{"formula": "GeSi7C8", "sg": "No. 25", "xc": "DD-RSH-CAM with spin-orbit coupling", "calculated band gap [eV]": 2.41}
{"formula": "CuGa2Al2", "sg": "No. 139", "xc": "vdW-DF-cx", "calculated band gap [eV]": 0.00}
{"formula": "Be2TeSe", "sg": "No. 122", "xc": "an optimally tuned hybrid with spin-orbit coupling", "calculated band gap [eV]": 3.26}
{"formula": "Mg4CdS5", "sg": "P3m1", "xc": "HSE06", "calculated band gap [eV]": 3.22}
{"formula": "Ta2Ru4CdSn", "sg": "No. 123", "xc": "r2SCAN+rVV10", "calculated band gap [eV]": 0.00}
{"formula": "Ca2PbGeTe4", "sg": "No. 8", "xc": "HSE06", "calculated band gap [eV]": 1.47}
{"formula": "GaAlSb2", "sg": "No. 115", "xc": "HSEsol", "calculated band gap [eV]": 1.06}
{"formula": "Ca3Mg6Ge2Si3", "sg": "No. 176", "xc": "HSE06", "calculated band gap [eV]": 0.52}
{"formula": "Ca2OCl2", "sg": "Ibam", "xc": "GW (G0W0 from r2SCAN)", "calculated band gap [eV]": 6.65}
{"formula": "Bi2TeS2", "sg": "No. 160", "xc": "HSE06", "calculated band gap [eV]": 1.16}
{"formula": "B3ON2F", "sg": "No. 59", "xc": "HSE06", "calculated band gap [eV]": 6.34}
{"formula": "chalcopyrite ZnGeP2", "sg": "I-42d", "case": "start: r²SCAN", "xc": "GW (G0W0 from r2SCAN)", "calculated band gap [eV]": 2.00, "observed": "band gap 2.2 eV (chalcopyrite, 0 K, direct)"}
{"formula": "TiV4Al2C3", "sg": "No. 166", "xc": "r²SCAN", "calculated band gap [eV]": 0.00}
{"formula": "SbBrF2", "sg": "No. 29", "xc": "HSE06", "calculated band gap [eV]": 4.93}
{"formula": "V3SiN", "sg": "No. 63", "xc": "r²SCAN", "calculated band gap [eV]": 0.00}
{"formula": "Tl2HgSnS4", "sg": "No. 121", "xc": "r²SCAN", "calculated band gap [eV]": 1.34}
{"formula": "LiGeNbO5", "sg": "No. 14", "xc": "HSE06", "calculated band gap [eV]": 5.04}
{"formula": "CsRbZnPb", "sg": "Pnma", "xc": "HSE06", "calculated band gap [eV]": 0.55}
{"formula": "Ga2GeO5", "sg": "No. 2", "xc": "TASK", "calculated band gap [eV]": 4.47}
{"formula": "NbReS4", "sg": "Pmma", "xc": "HSE06+D3", "calculated band gap [eV]": 0.83, "observed": "NbReS4 (alloy, P-6m2): optical gap 1.03 eV (1 layer, FTIR absorption onset)"}
{"formula": "Na3Au5S4", "sg": "Ccc2", "xc": "HSE06", "calculated band gap [eV]": 3.05}
{"formula": "CoOs2As6", "sg": "P-1", "xc": "HSE06", "calculated band gap [eV]": 1.08}
{"formula": "Cs2WO2F4", "sg": "No. 15", "xc": "HSE06", "calculated band gap [eV]": 5.79}
{"formula": "MoO3", "sg": "No. 148", "xc": "r²SCAN", "calculated band gap [eV]": 2.46, "observed": "MoO3 (orthorhombic alpha-MoO3, Pnma): band gap 3.2 eV"}